Computed values

Within GGA-PBEsol, the (11-20) surface of Nb2AlC MAX phase [P63/mmc] (6.2 Å film) is found to have a calculated energy gap of 0.0 eV. When bulk Nb2AlC (P63/mmc) is measured, the band gap is 0 eV (a metal, no gap).
Within HSE06@PBE, orthorhombic ordered Ge0.25Si0.75O2 [Cmmm, orthorhombic] is found to have a calculated energy gap of 5.6 eV.
A (110) slab of zinc-blende Si0.5Ge0.5 (9.8 Å film, hydrogen-capped) was studied in optB88-vdW, where its calculated energy gap equals 1.2 eV. When Si0.5Ge0.5 (alloy, amorphous) is measured, the optical gap is 1.43 eV (film, hydrogenated a-Si,Ge:H, about 50 at.% Ge, magnetron sputtered, Tauc plot).
orthorhombic BiTaTe4 [Pmn21, orthorhombic] was studied in HSE, where its calculated energy gap equals 0.0 eV.
A (001) slab of cubic TlCl [Fm-3m, cubic] (13.1 Å film) was studied in WC, where its calculated energy gap equals 3.0 eV. In experiments on bulk TlCl (Pm-3m), the band gap is 3.2 eV (single crystal, luminescence excitation spectra).
Within HSEsol, a nanosheet of Bi3SbSe2Te4 is found to have a calculated energy gap of 1.2 eV.
A nanosheet of hexagonal NbSeTe [P63mc, hexagonal] (3 layers) was studied in PBE+D3(BJ), where its calculated energy gap equals 0.0 eV.
Within HSE, monoclinic TiGeO4 [P21/c, monoclinic] is found to have a calculated energy gap of 3.2 eV.
Within PBE+D3(BJ), a nanosheet of hexagonal WSTe [P63mc, hexagonal] (1 layer) is found to have a calculated energy gap of 1.4 eV.
Within GGA-PBE, a (110) slab of L10 CoPt [P4/mmm, tetragonal] (9.5 Å film) is found to have a calculated energy gap of 0.0 eV. Experiment gives bulk CoPt (phase not stated) a band gap of 0 eV (metallic, no gap).
monoclinic ordered Hf0.5Ti0.5O2 [C2/m, monoclinic] was studied in GGA-PBEsol, where its calculated energy gap equals 2.7 eV. Measurements on Hf0.5Ti0.5O2 (orthorhombic, Pbcn) find an optical gap of 3.42 eV (film, annealed, indirect allowed transition, XPS Hf:Ti 0.38:0.62, optical absorption).
Within GGA-PBEsol, the (10-10) surface of wurtzite GaAs [P63mc] (13.9 Å film) is found to have a calculated energy gap of 0.8 eV. In experiments on bulk GaAs (zincblende, F-43m), the band gap is 1.4 eV.
The (010) surface of CdZnSb3I [Cc] (15.0 Å film) was studied in LDA, where its calculated energy gap equals 0.4 eV.
A (10-10) slab of wurtzite ZnSe [P63mc, hexagonal] (10.5 Å film) was studied in HSE06@PBE, where its calculated energy gap equals 2.6 eV. In experiments on bulk ZnSe (wurtzite, P63mc), the band gap is 2.8 eV.
Within PBE0@PBE, paraelectric LiTaO3 is found to have a calculated energy gap of 5.7 eV. Measurements on LiTaO3 (R3c) find a band gap of 4.7 eV.
Within HSE, wurtzite GaP [P63mc, hexagonal] is found to have a calculated energy gap of 2.1 eV. In experiments on GaP (P63mc), the band gap is 2.19 eV (nanostructure, film, 10 K, photoluminescence excitation).
A nanosheet of rhombohedral Bi2Te2Se [R-3m, rhombohedral] (1 layer) was studied in HSE06@PBE, where its calculated energy gap equals 1.4 eV. In experiments on bulk Bi2Te2Se (kawazulite, rhombohedral tetradymite-type, R-3m), the band gap is 0.3 eV (single crystal, 295 K, infrared reflectance with Kramers-Kronig analysis).
β-Ga2Se3 was studied in GGA-PBE, where its calculated energy gap equals 1.0 eV. Measurements on it find a band gap of 2.04 eV (β, 77 K, indirect, electroabsorption).
Within GGA-PBEsol, a (10-10) slab of trigonal Hg3Zn2CdS3Se3 [P31m, trigonal] (6.2 Å film) is found to have a calculated energy gap of 1.7 eV.
Within GGA-PBE, a (001) slab of monoclinic Ni3Al4 [C2/m, monoclinic] (9.1 Å film) is found to have a calculated energy gap of 0.0 eV.
Within HSE06@PBE, orthorhombic HfO2 [Pca21, orthorhombic] is found to have a calculated energy gap of 6.3 eV. When HfO2 (phase not stated) is measured, the band gap is 5.55 eV.
A (001) slab of cubic MnS2 [Fd-3m, cubic] (9.3 Å film) was studied in GGA-PBEsol, where its calculated energy gap equals 0.0 eV. Measurements on bulk MnS2 (Pa-3) find a band gap of 2.0 eV (approximate value quoted from Zhou et al.).
Within WC, a (110) slab of tetragonal SnS2 [I-42d, tetragonal] (13.6 Å film) is found to have a calculated energy gap of 1.3 eV. As measured, SnS2 (P-3m1) has a band gap of 2.2 eV (n-type).
HfZrN2S [Cm] was studied in r²SCAN, where its calculated energy gap equals 1.3 eV.
Within vdW-DF-cx, monoclinic ZrSi2N4 [Cc, monoclinic] is found to have a calculated energy gap of 1.7 eV.
Within GGA-PBE, B1 LiH is found to have a calculated energy gap of 3.0 eV.
Within HSE06@PBE, a sheet of GaS [R3m] (2 layers) is found to have a calculated energy gap of 2.8 eV. Experimentally, GaS (3-layer polytype, R3m) has a band gap of 2.53 eV (nanostructure, optical).
orthorhombic ordered Co2Hf0.5Zr0.5SiGe [Amm2, orthorhombic] was studied in GGA-PBE, where its calculated energy gap equals 0.0 eV.
The (100) surface of Ca4P2O [I4/mmm] (4.5 Å film) was studied in r²SCAN, where its calculated energy gap equals 1.4 eV.
tetragonal CaZn5B2N6 [I4/mmm, tetragonal] was studied in GGA-PBEsol, where its calculated energy gap equals 0.0 eV.
Within GGA-PBEsol, the (100) surface of WMo5 [P2/m] (10.9 Å film) is found to have a calculated energy gap of 0.0 eV.
Within LDA, the (11-20) surface of NiAl [R-3m] (5.4 Å film) is found to have a calculated energy gap of 0.0 eV. Experimentally, bulk NiAl (CsCl structure, Pm-3m) has a band gap of 0 eV (metallic, no gap).